First-principles data

Experiment gives NbLiO3 (R3c) a band gap of 4.09 eV (UV absorption edge). PBE predicts that NbLiO3 [C2/c] has a calculated bandgap energy of 3.66 eV.
PBE gives CaGeSi [R3m] a density of electronic states g(E) within roughly 0.2 eV on either side of the Fermi level of 0.192 states/eV per atom and a mean carrier speed at the Fermi energy of 4.282 10⁵ m/s.
PBE+D3(BJ) predicts that NbTiI8 [C2] has a mean bond length between the Nb site and its 6 nearest neighbours of 2.791 Å.
PBEsol predicts that ZrVMoSi6 [P2] has a mean bond length between the V site and its 10 nearest neighbours of 2.648 Å.
PBEsol predicts that V3Mn3Sn2 [Amm2] has an average volume per atom of 14.2 Å³ per atom.
PET-OMat-S (machine-learned potential) predicts that GaAgCs2Cl6 [P4/mmm] has a minimum optical phonon frequency ω_min at the Γ point (imaginary modes negative) of -157.5 1/cm.
PBEsol gives Ga2BC2 [I4/mmm] an average volume per atom of 10.8 Å³ per atom.
As measured, CdTe (P63mc) has a band gap of 1.47 eV (film, UV-Vis absorption). PBE+D3(BJ) gives wurtzite CdTe a calculated Eg (direct) of 0.781 eV.
PBE predicts that MoRuNb [P3m1] has a density of electronic states g(E) within roughly 0.2 eV on either side of the Fermi level of 1.197 states/eV per atom and a mean carrier speed at the Fermi energy of 3.917 10⁵ m/s.
PET-OMat-S (machine-learned potential) predicts that Ru4GePb [P-6] (remark: without LO-TO splitting) has a top zone-centre optical mode of 326 1/cm.
PBEsol gives Mo4Ru [I4/mmm] a calculated bandgap energy of 0.00 eV.
SCAN gives SbAgSn2Al2 [P-6m2] (constrained to the SbAgSn2In2 lattice) a calculated bandgap energy of 0.00 eV.
PBEsol predicts that AlSc2N3 [P-3m1] has a bulk elastic modulus of 225 GPa.
When Cr (Im-3m) is measured, the volume is 11.99 Å³/atom (diffraction). LDA gives Cr [Im-3m] (remark: doubtful) an average volume per atom of 10.8 Å³ per atom.
In the lab, HgS (P3121) shows a highest zone-centre phonon of 342 cm⁻¹ (Raman and infrared spectroscopy). PBE predicts that HgS [P6_3mc] (remark: without LO-TO splitting) has a top zone-centre optical mode of 265 1/cm.
PBEsol gives Nb2ZrMoO8 [Pmm2] (+3% uniaxial strain along [010], other dimensions held) a mean distance to the closest neighbouring atom of 2.067 Å, a min. O–1NN distance of 2.031 Å and a d_max from O to its first coordination shell of 2.588 Å.
HSEsol gives Zn3InAlO6 [R3m] a calculated bandgap energy of 2.97 eV.
When unstrained GaS (layered hexagonal, P63/mmc) is measured, the highest zone-centre phonon is 359 cm⁻¹ (Raman spectroscopy). PBEsol+D3(BJ) gives beta-GaS (+3% equibiaxial strain in (0001)) (remark: without LO-TO splitting) a top zone-centre optical mode of 358 1/cm.
rev-vdW-DF2 predicts that Ge3Ga2Te6 [R3m] (-1% equibiaxial strain in (0001)) has a strain perpendicular to the (0001) plane of 1.245 %.
PBE gives CuAgPd2 [Fm-3m] a minimum optical phonon frequency ω_min at the Γ point (imaginary modes negative) of 133.4 1/cm.
PBE predicts that NbTi3O8 [P2/m] (+3% (100) biaxial strain, out-of-plane dimension fixed) has a calculated bandgap energy of 0.00 eV.
PBEsol gives TaNb3O8 [Cmmm] a density of electronic states g(E) within roughly 0.4 eV on either side of the Fermi level of 0.474 states/eV per atom.
BLYP gives Ta2WHfSi4 [Pm] (remark: doubtful: it includes the strain energy of another functional's geometry) a ΔHf of -0.08 eV per atom.
PET-OMat-S (machine-learned potential) gives Ti2Zr2Ge3Si5 [C2] a bulk elastic modulus of 118 GPa.
r²SCAN gives V2PdO4 [Imma] a highest spin magnetic moment among all atomic sites of 2.000 μB.
SevenNet-0 (machine-learned potential) predicts that Pd5Ca [P6/mmm] (+0.8% equibiaxial strain in (0001)) has a strain energy per atom of 1.144 meV per atom and an average of the two in-plane principal stresses (tension taken as positive) of 1.221 GPa.
PBE+U predicts that FeGd3Si3 [C2/m] has an average volume per atom of 20.4 Å³ per atom.
r²SCAN gives Ti2Si3C5 [R3m] (+3% equibiaxial strain in (0001)) a strain energy per atom of 26.18 meV per atom and an average of the two in-plane principal stresses (tension taken as positive) of 11.81 GPa.
PBEsol gives CoRuSi2 [P4/mmm] (at p = 12 GPa) a volumetric change of -4.228 %.
PBE+D3(BJ) predicts that 2H-SnS2 [P-3m1] (-3% uniaxial strain along [11-20]) has a mean transverse strain ε_trans of 0.836 %.
Measurements on unstrained CuCl (F-43m) find a density of 4139 kg/m³. PBEsol predicts that CuCl [I41/amd] (+0.8% uniaxial strain along [100]) has a unit cell dimension c of 8.789 Å, a density of 4.055 g/cc, a mean distance to the closest neighbouring atom of 2.124 Å, a min. Cu–1NN distance of 2.124 Å, a d_max from Cu to its first coordination shell of 2.124 Å and a mean transverse strain ε_trans of -0.246 %.
MACE-MPA-0 (machine-learned potential) predicts that Sn2GeSiS8 [Cmm2] has a minimum optical phonon frequency ω_min at the Γ point (imaginary modes negative) of -227.2 1/cm.